Calculated properties

Within r²SCAN+rVV10+SOC, S3Se2Sn3Te in P3m1 is found to have an atomic volume of 25.6 Å³ per atom. SiSn in Imm2 was studied in DFT-PBEsol, where its atomic volume equals 28.3 Å³ per atom. Within DFT-PBEsol, In3Ir2Mg3Ru in P-62m is found to have an atomic volume of 17.3 Å³ per atom. Within DFT-PBEsol, CHf2N2Ta in I4mm is found to have an atomic volume of 11.3 Å³ per atom. Within DFT-PBEsol, RbVOBr4 in C2 is found to have an atomic volume of 28.4 Å³ per atom. MgZn2PBr3 in Pm was studied in PET-OMAD-S+D3(BJ) (machine-learned potential), where its atomic volume equals 25.0 Å³ per atom. Within hybrid DFT (HSE06), NaO2Y in P6_3/mmc (uniaxially strained by -1% along [11-20]) is found to have an atomic volume of 13.9 Å³ per atom. As measured, unstrained NaO2Y (C2/c) has a volume of 13.62 Å³/atom (diffraction). Within Stillinger-Weber (force field), CdS4Zn3 in P-4m2 is found to have an atomic volume of 21.0 Å³ per atom. Within r²SCAN+D3(BJ), F4H2Hg in C2/m is found to have an atomic volume of 11.4 Å³ per atom. Within PET-MAD-S 1.6 (machine-learned potential), TiPtCu4 in F-43m is found to have an atomic volume of 12.7 Å³ per atom. Within vdW-DF, Li3O4V in P-43m is found to have an atomic volume of 11.4 Å³ per atom. In experiments on Li3O4V (Pmn21), the volume is 10.65 Å³/atom (diffraction). Within DFT (r2SCAN), RhPdZnAl in P4mm is found to have an atomic volume of 13.6 Å³ per atom. Within DFT-PBEsol, CaFNSr in R3m is found to have an atomic volume of 17.3 Å³ per atom. Within HISS, BaGeN2 in P4/nmm is found to have an atomic volume of 15.1 Å³ per atom. Within DFT (r2SCAN), Al3CoGe2Sc3 in P-62m is found to have an atomic volume of 16.8 Å³ per atom. Within hybrid DFT (HSE06), ScAgCd2 in Fm-3m (-0.8% biaxial strain in the (111) plane) is found to have an atomic volume of 19.8 Å³ per atom. Br5PRb2 in I4mm was studied in DFT-PBEsol, where its atomic volume equals 34.4 Å³ per atom. Au2PdSn in R3m was studied in hybrid DFT (HSE06), where its atomic volume equals 20.0 Å³ per atom. Pd2Si in Fm-3m was studied in optB86b-vdW, where its atomic volume equals 15.4 Å³ per atom. Measurements on Pd2Si (P-62m) find a volume of 13.94 Å³/atom (diffraction). AlGeSbSe in P3m1 was studied in DFT (LDA), where its atomic volume equals 26.4 Å³ per atom. Within rVV10, Hf2SnS6 in P-3m1 (at 1.5 GPa) is found to have an atomic volume of 22.2 Å³ per atom. Within DFT-PBEsol, SrH2GeO2BrCl in Cm is found to have an atomic volume of 16.3 Å³ per atom. Within PET-OMat-S (machine-learned potential), AuNiPb2 in P-3m1 is found to have an atomic volume of 22.5 Å³ per atom. Within DFT (r2SCAN), Cd2PbS3 in Imm2 (uniaxially strained by +3% along [001]) is found to have an atomic volume of 28.5 Å³ per atom. Within DFT-PBEsol, Zr2CO in R-3m (+1% uniaxial strain along [0001]) is found to have an atomic volume of 12.4 Å³ per atom. CoSi in C2/m was studied in DFT (LDA), where its atomic volume equals 10.3 Å³ per atom. Within PET-OMAD-S (machine-learned potential), CGaZr2 in C2/m is found to have an atomic volume of 16.5 Å³ per atom. Within DFT (LDA), NbPd in P4/mmm is found to have an atomic volume of 15.6 Å³ per atom. GeO5Sr3 in P-43m (20 GPa) was studied in DFT-PBEsol, where its atomic volume equals 14.0 Å³ per atom. Within DFT (r2SCAN), LaO6PbSb in P312 is found to have an atomic volume of 14.9 Å³ per atom. Within PET-MAD-S 1.6 (machine-learned potential), S3TeZn4 in Amm2 is found to have an atomic volume of 21.7 Å³ per atom. Within PET-OMat-S (machine-learned potential), Al3CuIrNi in P4mm is found to have an atomic volume of 13.0 Å³ per atom.